DFT results

HSE06 gives NaBiHf$_2$O$_6$ (No. 31) a volume of 12.9 Å³ per atom.
r2SCAN predicts that Ti$_3$SnC (No. 63) has a volume of 15.4 Å³ per atom.
r2SCAN predicts that DyNiSn (No. 62) has a volume of 20.1 Å³ per atom. As measured, it has a volume of 20.26 Å³/atom (diffraction).
r2SCAN gives V$_2$RuB$_2$ (No. 127) a volume of 9.9 Å³ per atom.
PBEsol predicts that PdSbTe (P213) has a volume of 23.2 Å³ per atom. In experiments on PdSbTe (P213), the volume is 23.27 Å³/atom (diffraction).
HSE06 predicts that Sr$_2$FePtO$_6$ (No. 148) has a volume of 12.1 Å³ per atom.
r2SCAN predicts that ordered Zr$_{0.75}$Ti$_{0.25}$O$_2$ (No. 42) has a volume of 11.1 Å³ per atom.
r2SCAN predicts that YScO$_3$ (No. 73) has a volume of 13.4 Å³ per atom.
revTPSS predicts that Nb$_2$Ni$_3$Ge (No. 194) has a volume of 13.1 Å³ per atom.
r2SCAN gives Li$_3$PaO$_4$ (No. 139) a volume of 10.7 Å³ per atom.
r2SCAN+U gives Li3Ni5O10 (P1) a volume of 9.2 Å³ per atom.
r2SCAN predicts that CeTiGe (I4/mmm) has a volume of 22.9 Å³ per atom.